cubic Mg1 Te1 (space group No. 216); DFT (PBE); total (electronic + ionic) dielectric constant 8.0 [measured: Mg1 Te1 (β, wurtzite, P63mc): static permittivity 6.1]
rhombohedral Bi1 K1 Te2 (space group No. 166), biaxially strained by -0.8% in the (0001) plane; r2SCAN meta-GGA; total (electronic + ionic) dielectric constant 32.4
hexagonal GeO₂, biaxially strained by -1.2% in the (0001) plane; DFT (PBE); total (electronic + ionic) dielectric constant 6.4 [measured: unstrained GeO2 (P42/mnm): static permittivity 14.5 (single crystal, in the basal plane, infrared reflectance)]
MgZnO2 (space group P-4m2), +0.75% biaxial strain in the (001) plane; r2SCAN meta-GGA; total (electronic + ionic) dielectric constant 7.1
tetragonal ordered K₀.₄Na₀.₆F (space group No. 139); r2SCAN meta-GGA; total (electronic + ionic) dielectric constant 10.6
matlockite (PbFCl) (space group P4/nmm), at 2 GPa; DFT (PBEsol) (remark: doubtful); total (electronic + ionic) dielectric constant 28.6
tetragonal In1 Li1 O2 (space group No. 92); DFT (PBEsol); total (electronic + ionic) dielectric constant 7.8
anatase HfO₂; DFT (PBE); total (electronic + ionic) dielectric constant 13.4 [measured: HfO2 (phase not stated): static permittivity 25 (298 K)]
wurtzite AlAs (space group P63mc), +3.6% biaxial strain in the (10-10) plane; DFT (PBE) (remark: doubtful); total (electronic + ionic) dielectric constant 12.3 [measured: unstrained AlAs (zincblende, F-43m): static permittivity 10.1 (298 K)]
trigonal Mo1 S1 Se1 (space group No. 164), +4.5% strain applied along the [0001] axis; PBE+D3(BJ); total (electronic + ionic) dielectric constant 12.9
trigonal ordered Cd₀.₅Zn₀.₅S (space group No. 156); r2SCAN meta-GGA; total (electronic + ionic) dielectric constant 9.0
4H-ZnS, [112̄0], [11̄00] shear strain component = +3%; DFT (PBEsol); total (electronic + ionic) dielectric constant 8.9 [measured: unstrained ZnS (ZnS type): static permittivity 8.3]